Calculated properties

With GFN1-xTB (tight binding), we obtain for PbSi4C5 (Imm2) (remark: doubtful) a direction-averaged hole mass mh (harmonic mean) of 1.272 m₀.
With rVV10, we obtain for TlSiTe3 (C2/m) a theoretical Eg of 0.00 eV.
With PET-OMAD-S (machine-learned potential), we obtain for Ti2Zr4N3 (Cm) an E_form of -1.40 eV per atom.
Calculations on MgCd3S2Se2 (R3m) (-2% biaxial strain in the (0001) plane) with PET-OMat-S (machine-learned potential) yield a lowest zone-center optical phonon frequency (negative if imaginary) of 50.44 cm-1.
With DFT-r2SCAN, we obtain for Cu3AsSe3S (R3m) (under 2 GPa) a unit-cell edge length a of 7.715 Å, a lattice parameter c of 9.339 Å, a density of 5.532 g/cc, a mean nearest-neighbor separation of 2.297 Å, a smallest first-neighbour distance of copper of 2.233 Å and a distance from Cu to its farthest first-shell neighbor of 2.370 Å.
With B3PW91, we obtain for BaVPO6 (P312) (same cell size and shape as BaVAsO6) a theoretical Eg^dir of 2.988 eV.
With DFT (LDA), we obtain for hexagonal ZnTe (P63mc) ((0001) plane strained biaxially by +2.4%) an average volume per atom of 27.7 Å^3/atom. In the lab, unstrained ZnTe (P63mc) shows a volume of 27.59 Å³/atom (diffraction).
With DFT-PBEsol, we obtain for MgCdZn3S5 (R3m) (+1% uniaxial strain along [1-100]) a lattice parameter c of 47.94 Å, a density of 3.902 g/cc, a mean nearest-neighbor separation of 2.351 Å, a smallest first-neighbour distance of sulfur of 2.310 Å, a distance from S to its farthest first-shell neighbor of 2.510 Å and an average lateral strain of -0.314 %.